DFT results

We ran CAM-B3LYP on marcasite-type RuAs$_{2}$ (Pnnm) (at the r2SCAN geometry) and found that its calculated smallest direct gap is 3.97 eV.
When rock salt HoN (at the r2SCAN geometry) is calculated with G0W0 from HSE06 (remark: 4f levels left out), the calculated smallest direct gap is 1.68 eV. When HoN (Fm-3m) is measured, the smallest direct gap is 1.48 eV (film, optical spectroscopy).
When beta-SrCN$_{2}$ is calculated with HSE06+D3, the calculated smallest direct gap is 5.45 eV.
We ran G0W0 from r²SCAN, plus r²SCAN's shift by spin-orbit coupling on cubic Rb$_{2}$TeI$_{6}$ (using the r2SCAN-rVV10 relaxed structure) and found that its calculated smallest direct gap is 2.41 eV.
When CsBa$_{2}$SnS$_{4}$Cl (P2$_{1}$/c) (using the r2SCAN-rVV10 relaxed structure) is calculated with LAK, the calculated smallest direct gap is 3.51 eV.
When scheelite SrWO$_{4}$ (I4$_{1}$/a) is calculated with HSEsol, the calculated smallest direct gap is 6.15 eV.
We ran evGW0 on B6P (R-3m) (on the r2SCAN structure) and found that its calculated smallest direct gap is 3.74 eV.
When La2MgTiO6 (P21/c) is calculated with DFT-PBEsol, the calculated smallest direct gap is 3.26 eV.
When BaCuTeF (P4/nmm) (at the r2SCAN geometry) is calculated with an optimally tuned hybrid with spin-orbit coupling, the calculated smallest direct gap is 2.20 eV. As measured, it has a band gap of 2.3 eV.
When Mn3O4 (I41/amd) (on the r2SCAN+U structure) is calculated with HISS, the calculated smallest direct gap is 3.69 eV.
When kagome-staircase Ni$_{3}$V$_{2}$O$_{8}$ is calculated with DFT-HSE06, the calculated smallest direct gap is 4.15 eV. In experiments on it, the band gap is 2.29 eV (Kagome staircase, single crystal, 300 K, optical absorption).
When EuZnGeS$_{4}$ (Fddd) is calculated with PBE0, the calculated smallest direct gap is 1.99 eV. Measurements on EuZnGeS4 (orthorhombic, Fdd2) find a band gap of 2.26 eV (single crystal).
When Li$_{2}$MoO$_{4}$ (R$\bar{3}$) is calculated with BLYP, the calculated smallest direct gap is 4.29 eV.
We ran PBE0 on rock-salt BaSe (Fm-3m) and found that its calculated smallest direct gap is 3.75 eV. In the lab, it shows a smallest direct gap of 3.66 eV (NaCl type, single crystal, 2 K, direct gap at X point).
When BaHgSe$_{2}$ (Pmc2$_{1}$) (using the r2SCAN-rVV10 relaxed structure) is calculated with r²SCAN0, the calculated smallest direct gap is 2.39 eV. When it is measured, the band gap is 1.56 eV (optical diffuse reflectance spectroscopy).
When ZrCl4 (P2/c) is calculated with rev-vdW-DF2, the calculated smallest direct gap is 3.51 eV.